Simulation summary

r2SCAN predicts that Ta2O4TeI [Pm, no. 6] has a volume per atom of 20 Å3/atom.
r2SCAN predicts that Ba4Fe3CrO8 [P-4, no. 81] has a net spin moment of 0.0 Bohr magnetons per atom.
r2SCAN gives Tl7Fe2O2Cl8 [Immm, no. 71] a heat of formation of -1.2 eV per atom.
PBE predicts that Bi2Te [P-3m1, no. 164] has a density of 8.33 g/cm³, a signed distance to the hull of all other phases (positive above) of 6 meV atom⁻¹, a crystal binding energy relative to isolated atoms of 2.62 eV per atom and a N(EF) of 0.056 per eV per atom.
r2SCAN predicts that Y2V2O7 [Fd-3m] has a density of 5.21 g/cm³ and a crystal binding energy relative to isolated atoms of 6.65 eV per atom.
r2SCAN+rVV10 gives BePdF6 [P1] a K0 of 41 GPa.
HSE06 gives PtTe2Cl6 [P-1, no. 2] a calculated direct gap Eg^dir of 3.02 eV.
r2SCAN+rVV10 predicts that Rb2CuNiCl6 [I4/mmm, no. 139] has a heat of formation of -1.5 eV per atom.
r2SCAN predicts that GdScAl2 [P4/mmm, no. 123] has a shear modulus of elasticity of 40 GPa and an elastic modulus of 100 GPa.
HSE06 gives CsPbBr2Cl [Pnma] a calculated Eg of 2.8 eV. In experiments on CsPbBr2Cl (alloy, Pnma), the band gap is 2.59 eV.
PBE predicts that sodium nitrate [R3m, no. 160] has a net spin moment of 0.0 Bohr magnetons per atom.
r2SCAN+rVV10 gives Au2InBSe4 [I222, no. 23] a volume per atom of 23 Å3/atom.
PBE linear response, Monte Carlo gives Mn2Co5Sb [P4/mmm] (transition: Curie) a linear-response Curie temperature TC of 1048 K.
r2SCAN+rVV10 predicts that Li3Sc3Te2O12 [R3, no. 146] has a volume per atom of 11 Å3/atom.
r2SCAN with independent particles and HSE06's gap predicts that cristobalite-type boron phosphate [I-4, no. 82] (gap: HSE06, wavelength: 589, thickness: 500) has a polarization anisotropy of the absorption onset of 0.03 eV, an optical absorption coefficient α at 589 nm of 0.00 per μm, an IPA optical dielectric constant of 2.48 and an Abbe's number of 103.4. As measured, it has an electronic permittivity of 2.7 (tetragonal I-4, single crystal, in the basal plane, 300 K, FTIR reflectivity).
r2SCAN+rVV10 predicts that CaBiBr2 [P-3m1, no. 164] has a volume per atom of 34 Å3/atom.
r2SCAN+U gives AgMn(SO4)2 [P-1] a net spin moment of 0.3 Bohr magnetons per atom.
HSE06 predicts that wurtzite MgS [P63mc] has a calculated direct gap Eg^dir of 4.53 eV, a density of 2.06 g/cm³ and a signed distance to the hull of all other phases (positive above) of 13 meV atom⁻¹. In experiments on MgS (Fm-3m), the density is 2.68 g/cm³ (pycnometry).
r2SCAN+rVV10 predicts that PdICl [Pca21, no. 29] has a net spin moment of 0.0 Bohr magnetons per atom.
r2SCANh predicts that BaSrCaP2 [P3m1] has a calculated direct gap Eg^dir of 2.23 eV and a density of 3.32 g/cm³.
r2SCAN predicts that VCoP2 [P-3m1, no. 164] has a K0 of 141 GPa.
r2SCAN predicts that Zr3Be5Zn [P-6m2, no. 187] has a net spin moment of 0.0 Bohr magnetons per atom.
r2SCAN+rVV10 gives BiCu2I5 [Cm] a density of 5.84 g/cm³, a signed distance to the hull of all other phases (positive above) of 39 meV atom⁻¹ and a crystal binding energy relative to isolated atoms of 2.57 eV per atom.
r2SCAN predicts that RuIr [P-6m2] has a K0 of 361 GPa.